compound	space group	theory	remark	computed Eg^dir [eV]	experimental value
SrBiS₂F	P4/nmm, No. 129	r2SCAN+D4	doubtful: the k-points may have missed a band edge, or a crossing of bands	1.074	optical gap 1.07 eV (at an unstated temperature, by optical absorption, on a powder)